r²SCAN run on TiNbMo2 [Imm2] finished: volume = 16.3 Å3/atom
GGA-PBEsol run on strontium hafnium titanium oxide Sr2HfTiO6 [P4/mmm] finished: cell parameter a = 5.644 Å, c lattice constant = 4.023 Å, crystal density = 6.448 g/cm³, avg. NN distance r_NN = 2.137 Å, shortest bond length from Sr to its first coordination sphere = 2.822 Å, maximum first-shell Sr–neighbour separation r_max = 2.834 Å
GGA-PBE run on brookite TiO2 [Pbca] finished: volume = 11.0 Å3/atom [measured: volume 10.72 Å³/atom (diffraction)]
GGA-PBEsol run on MnZn3 intermetallic [P4/mmm], +1.6% isotropic strain within the (001) plane finished: net magnetic moment μ = 0.00 Bohr magnetons per atom
PBE+D3 run on copper chloride CuCl2 [P4/mmm] (remark: doubtful) finished: D(E) averaged from about 0.2 eV below to about 0.2 eV above E_F = 0.535 states/eV per atom
optB88-vdW run on monoclinic HfO2 [P21/c], ε_[001] = -3%, uniaxial finished: theoretical E_g = 4.28 eV [measured: unstrained HfO2 (monoclinic, P21/c): band gap 5.7 eV]
GGA-PBEsol run on calcium iron cobalt antimonide CaFeCoSb2 [I-4m2] (remark: not the ground state) finished: theoretical E_g = 0.00 eV
GW (G₀W₀@PBE) run on Sr2H2ClBr [P4mm], +2.25% shear deformation between [110] and [001] finished: theoretical E_g = 5.90 eV